compound; space group; method; result; measured
Sr2CdWO6; R-3; hybrid DFT (HSE06); theoretical minimum direct energy gap 4.76 eV; -
Rb2GdGaSi4O12; C2/c; DFT (r2SCAN); V/N 15.4 A^3/atom; volume 15.41 Å³/atom (293 K, diffraction)
MgInGaTe4; I-4; DD-r²SCANH with spin-orbit coupling; DD-r²SCANH E_g(min. direct) − E_g(fundamental) 0.10 eV; -
LiCu2S2; R3m; the learned potential PET-MAD, at its own relaxed structure and not DFT's; "MLIP-relaxed volume 16.45 A^3/atom; E_f (MLIP energies, MLIP-relaxed geometries) -0.623 eV per atom; energy relative to competing phases from a machine-learning potential at its own optimized geometries 23 meV atom⁻¹"; -
CrOF; Pmn2_1; DFT (PBE); magnetization M 0.00 μB/atom; -
YMn6AlO9; Cm; r²SCAN+U; formation energy -2.44 eV per atom; -
RbInO; C2/m; vdW-DF3-opt2; magnetization M 0.00 μB/atom; -
Rb2TlLuF6; P21/c; hybrid DFT (HSE06); V/N 21.1 A^3/atom; -